Computed values

Compound  Symmetry  System  Functional  V/N [Å^3/atom]  lab value
PtNiNb  P42nm  without spin polarization  r2SCAN meta-GGA  14.7  -
Co2Sr2O5  Pmc21  -  r²SCAN+U+rVV10  13.2  Co2Sr2O5 (Ima2): volume = 13.36 Å³/atom (diffraction)